Calculated properties

DD-RSH-CAM predicts that tetragonal Zn$_2$GeSiN$_4$ [#121] has a computed smallest direct gap of 3.809 eV.

B3LYP predicts that triclinic Hf$_2$SSe$_3$ [#2] has a computed smallest direct gap of 1.617 eV. In experiments on Hf2SSe3 (alloy, P-3m1), the band gap is 1.35 eV (300 K, optical absorption edge).

DFT (PBEsol) predicts that rhombohedral rubidium scandium bromide Rb$_3$ScBr$_6$ [#148] has a computed smallest direct gap of 3.525 eV.

MS2 gives SnI2 [P3m1] (on the lattice of PbI2) a computed smallest direct gap of 1.978 eV. Experiment gives SnI2 (layered 2H-PbI2 type (1T) monolayer, P-3m1) a band gap of 2.94 eV (monolayer, film, scanning tunnelling spectroscopy).

hybrid DFT (HSE06) predicts that orthorhombic silicon carbide [#44] ((001)-plane biaxial strain: +3%) has a computed smallest direct gap of 2.400 eV. In the lab, unstrained SiC (cubic, F-43m) shows a smallest direct gap of 6.0 eV (300 K).

DD-RSH-CAM predicts that orthorhombic barium copper hafnium sulfide BaCu$_2$HfS$_4$ [#23] (uniaxial [100] strain of +2.4%, laterally clamped) has a computed smallest direct gap of 3.206 eV.

DD-r2SCANH gives Rb2YScSe4 [P2/m] (+2.4% uniaxial strain along [001], other dimensions held) a computed smallest direct gap of 3.131 eV.

DFT (PBEsol) gives Zn2SSe [R3m] a computed smallest direct gap of 1.415 eV.

hybrid DFT (HSE06) predicts that tetragonal Ba$_2$Zn$_2$AsSbF$_2$ [#99] (-1% [100] uniaxial strain) has a computed smallest direct gap of 0.552 eV, a ΔE vs. the undeformed cell of 0.627 meV atom⁻¹ and a uniaxial stress (tension positive) of -0.883 GPa.

hybrid DFT (HSE06) gives orthorhombic cesium sodium gold fluoride CsNaAu$_2$F$_8$ [#44] a computed smallest direct gap of 4.708 eV.

DFT (LDA) predicts that tetragonal sodium scandium tungsten oxide NaScW$_2$O$_8$ [#82] has a computed smallest direct gap of 3.316 eV.

HSE12+SOC predicts that Ga8PAs5Sb2 [R3m] (on the lattice of Al8PAs5Sb2) has a computed smallest direct gap of 0.313 eV.

DFT (LDA) predicts that rhombohedral H$_4$GeNCl$_3$ [#146] (0.5 GPa) has a computed smallest direct gap of 1.569 eV.

hybrid DFT (HSE06) predicts that rhombohedral Pb$_3$Sn$_2$S$_3$Se$_2$ [#160] (0.5 GPa) (remark: doubtful: the cells may differ in a second way, such as a distortion that only some of them made, so their differences needn't come from the stated change) has a computed smallest direct gap of 0.322 eV.

GW (G0W0 from PBE) gives rhombohedral strontium tin sulfide SrSnS$_2$ [#166] (with the lattice vectors of SrPbS$_2$) a computed smallest direct gap of 2.014 eV.

hybrid DFT (HSE06) gives LiNbOsSn [F-43m] a computed smallest direct gap of 1.920 eV.